## InGa₆As₅Bi₂ (Imm2, #44)
DFT-r2SCAN results
D_calc: 6.051 g/cm³
average nearest-neighbor distance: 2.541 Å
unit-cell parameter a: 4.160 Å
length of lattice vector b: 4.191 Å
unit-cell edge length c: 41.74 Å
average distance from the Bi site to its 4 nearest neighbors: 2.723 Å

## Cd₂STe (R3m, #160), R3m ordering, 12% unlike pairs
DFT-HSE06 results
D_calc: 5.290 g/cm³
average nearest-neighbor distance: 2.657 Å
unit-cell parameter a: 4.399 Å
unit-cell edge length c: 86.42 Å

## RbFeF6 (R-3)
DFT-PBEsol results
D_calc: 3.470 g/cm³
average nearest-neighbor distance: 1.911 Å
unit-cell parameter a: 7.577 Å
unit-cell edge length c: 7.372 Å
average distance from the Rb site to its 12 nearest neighbors: 2.985 Å

## Ba₂FePtO₆ (Fm-3m, #225)
DFT-r2SCAN results
D_calc: 7.914 g/cm³
average nearest-neighbor distance: 2.177 Å
unit-cell parameter a: 8.050 Å
average distance from the Ba site to its 3 nearest neighbors: 2.846 Å

## Au₂AgPd₂Zn₂ (C2/m, #12)
DFT-r2SCAN results
D_calc: 12.84 g/cm³
average nearest-neighbor distance: 2.629 Å
unit-cell parameter a: 11.08 Å
length of lattice vector b: 2.921 Å
unit-cell edge length c: 7.002 Å
cell angle beta (conventional cell): 105.3 degrees

## HfSiO4 (F-43m), +1.2% uniaxial strain along [110]
DFT-r2SCAN results
D_calc: 3.256 g/cm³
average nearest-neighbor distance: 1.671 Å
distance from hafnium to the closest atom in its first coordination shell: 1.929 Å
longest Hf–X distance (X = first-shell neighbor): 1.936 Å
average transverse strain: -0.487 %
measured: unstrained HfSiO4 (tetragonal, I41/amd): density = 7 g/cm³ (298 K)

## LiSmS₂ (P4/mmm, #123)
DFT-PBEsol results
D_calc: 4.417 g/cm³
average nearest-neighbor distance: 2.678 Å

## Hf₄SnS₉Te (P3m1, #156)
rev-vdW-DF2 results
D_calc: 6.039 g/cm³
average nearest-neighbor distance: 2.574 Å
unit-cell parameter a: 3.650 Å
unit-cell edge length c: 29.77 Å
average distance from the Sn site to its 6 nearest neighbors: 2.585 Å

## Rh₄NiAuZn₆ (I4/mmm, #139)
DFT-r2SCAN results
D_calc: 10.90 g/cm³
average nearest-neighbor distance: 2.575 Å
unit-cell parameter a: 4.264 Å
unit-cell edge length c: 17.76 Å
average distance from the Au site to its 8 nearest neighbors: 2.623 Å

## FeCu₃C₆N₆ (P-31m, #162)
DFT-PBEsol results
remark: doubtful
D_calc: 2.676 g/cm³
unit-cell parameter a: 6.397 Å
unit-cell edge length c: 7.047 Å

## NbCu3Al2 (P63/mmc)
DFT-r2SCAN results
D_calc: 6.824 g/cm³
average nearest-neighbor distance: 2.495 Å
unit-cell parameter a: 4.116 Å
unit-cell edge length c: 11.20 Å
average distance from the Nb site to its 14 nearest neighbors: 2.809 Å

## Mo₃V (Cmcm, #63)
DFT-r2SCAN results
D_calc: 9.328 g/cm³
average nearest-neighbor distance: 2.675 Å
unit-cell parameter a: 8.772 Å
length of lattice vector b: 8.828 Å
unit-cell edge length c: 3.115 Å
average distance from the Mo site to its 14 nearest neighbors: 2.877 Å

## HfCuSn (Pnma)
DFT-r2SCAN results
D_calc: 11.00 g/cm³
average nearest-neighbor distance: 2.681 Å
unit-cell parameter a: 6.499 Å
length of lattice vector b: 4.346 Å
unit-cell edge length c: 7.713 Å
average distance from the Sn site to its 9 nearest neighbors: 2.824 Å

## Hf₄MoSi₃C₈ (P3m1, #156)
DFT-PBEsol results
D_calc: 7.769 g/cm³
average nearest-neighbor distance: 2.000 Å
unit-cell parameter a: 3.297 Å
average distance from the Hf site to its 4 nearest neighbors: 2.118 Å

## Li₂KICl₂ (I-42m, #121)
DFT-HSE06 results
D_calc: 2.553 g/cm³
average nearest-neighbor distance: 2.627 Å
unit-cell parameter a: 5.818 Å
unit-cell edge length c: 19.28 Å
average distance from the K site to its 8 nearest neighbors: 3.543 Å

## V₂W₄C₃N₃ (P3m1, #156)
DFT-r2SCAN results
D_calc: 12.85 g/cm³
average nearest-neighbor distance: 2.140 Å
unit-cell parameter a: 2.864 Å
unit-cell edge length c: 16.66 Å
average distance from the V site to its 6 nearest neighbors: 2.142 Å

## Cr₄HfSe₈ (P-3m1, #164)
DFT-PBEsol results
D_calc: 6.672 g/cm³
average nearest-neighbor distance: 2.510 Å
unit-cell parameter a: 7.100 Å
unit-cell edge length c: 5.806 Å
average distance from the Hf site to its 8 nearest neighbors: 2.717 Å

## Fr₃CuAg₂P₂ (C2/m, #12)
DFT-HSE06 results
D_calc: 6.368 g/cm³
average nearest-neighbor distance: 2.873 Å
unit-cell parameter a: 11.18 Å
length of lattice vector b: 6.625 Å
unit-cell edge length c: 8.014 Å
cell angle beta (conventional cell): 117.4 degrees

## LaRuCoSi₂ (I-4m2, #119)
DFT-PBEsol results
D_calc: 7.155 g/cm³
average nearest-neighbor distance: 2.499 Å
unit-cell parameter a: 4.057 Å
unit-cell edge length c: 10.02 Å
average distance from the Co site to its 4 nearest neighbors: 2.331 Å

## InAl5P2Bi4 (Cm)
DFT-r2SCAN results
D_calc: 5.537 g/cm³
average nearest-neighbor distance: 2.551 Å
unit-cell parameter a: 18.88 Å
length of lattice vector b: 4.316 Å
unit-cell edge length c: 8.693 Å
cell angle beta (conventional cell): 103.7 degrees

## FeCo₃Pd (P1, #1), ordered P1 structure
DFT-PBEsol results
D_calc: 9.760 g/cm³
average nearest-neighbor distance: 2.445 Å
unit-cell parameter a: 5.695 Å
length of lattice vector b: 6.675 Å
unit-cell edge length c: 6.721 Å

## Ti₅Ru₇ (P-3m1, #164)
DFT-PBEsol results
D_calc: 8.756 g/cm³
average nearest-neighbor distance: 2.587 Å
unit-cell parameter a: 5.119 Å
unit-cell edge length c: 7.911 Å
mean first-shell distance at the Ru site: 2.717 Å

## BaSr₃O₃ (Ima2, #46)
DFT-HSE06 results
D_calc: 3.840 g/cm³
average nearest-neighbor distance: 2.442 Å
unit-cell parameter a: 8.213 Å
length of lattice vector b: 8.158 Å
unit-cell edge length c: 11.57 Å

## MgCePd₂P₂ (P-3m1, #164)
DFT-r2SCAN results
D_calc: 6.973 g/cm³
average nearest-neighbor distance: 2.574 Å
unit-cell parameter a: 4.146 Å
average distance from the Pd site to its 3 nearest neighbors: 2.442 Å

## Zr5O8 (R-3m)
DFT-r2SCAN results
D_calc: 5.588 g/cm³
average nearest-neighbor distance: 2.152 Å
unit-cell parameter a: 6.516 Å
unit-cell edge length c: 14.16 Å
mean first-shell distance at the O site: 2.189 Å

## BaIn₂O₄ (I4/mmm, #139)
r2SCAN+D3(BJ) results
D_calc: 6.949 g/cm³
average nearest-neighbor distance: 2.119 Å
unit-cell parameter a: 3.349 Å
unit-cell edge length c: 18.37 Å
average distance from the Ba site to its 8 nearest neighbors: 2.741 Å

## ScCu2Zn (P4/mmm), P4/mmm order with 33% unlike pairs
DFT-r2SCAN results
D_calc: 6.677 g/cm³
average nearest-neighbor distance: 2.628 Å

## Pt₄CuAl₅ (P4/mmm, #123)
DFT-r2SCAN results
D_calc: 11.48 g/cm³
average nearest-neighbor distance: 2.640 Å
unit-cell parameter a: 3.152 Å
unit-cell edge length c: 14.25 Å
average distance from the Pt site to its 8 nearest neighbors: 2.652 Å

## Sc₃VHf₃N₈ (R-3m, #166)
DFT-PBEsol results
D_calc: 8.057 g/cm³
average nearest-neighbor distance: 2.130 Å
unit-cell parameter a: 6.224 Å
unit-cell edge length c: 15.36 Å
average distance from the V site to its 6 nearest neighbors: 2.048 Å

## 2H-tantalum disulfide (P6₃/mmc, #194)
r2SCAN+D3(BJ) results
D_calc: 6.934 g/cm³
average nearest-neighbor distance: 2.467 Å
unit-cell parameter a: 3.321 Å
unit-cell edge length c: 12.29 Å
closest interatomic contact involving tantalum: 2.467 Å
measured: density = 6.86 g/cm³ (hexagonal), a = 3.316, c = 12.07 Å

## In₄B₃P₇ (Imm2, #44)
DFT-r2SCAN results
D_calc: 4.497 g/cm³
average nearest-neighbor distance: 2.171 Å
unit-cell parameter a: 3.665 Å
length of lattice vector b: 25.67 Å
unit-cell edge length c: 5.562 Å
average distance from the In site to its 4 nearest neighbors: 2.514 Å

## Cr₅Cu (P4/mmm, #123)
DFT-r2SCAN results
D_calc: 7.822 g/cm³
average nearest-neighbor distance: 2.434 Å
unit-cell parameter a: 2.855 Å
unit-cell edge length c: 8.428 Å
average distance from the Cr site to its 14 nearest neighbors: 2.618 Å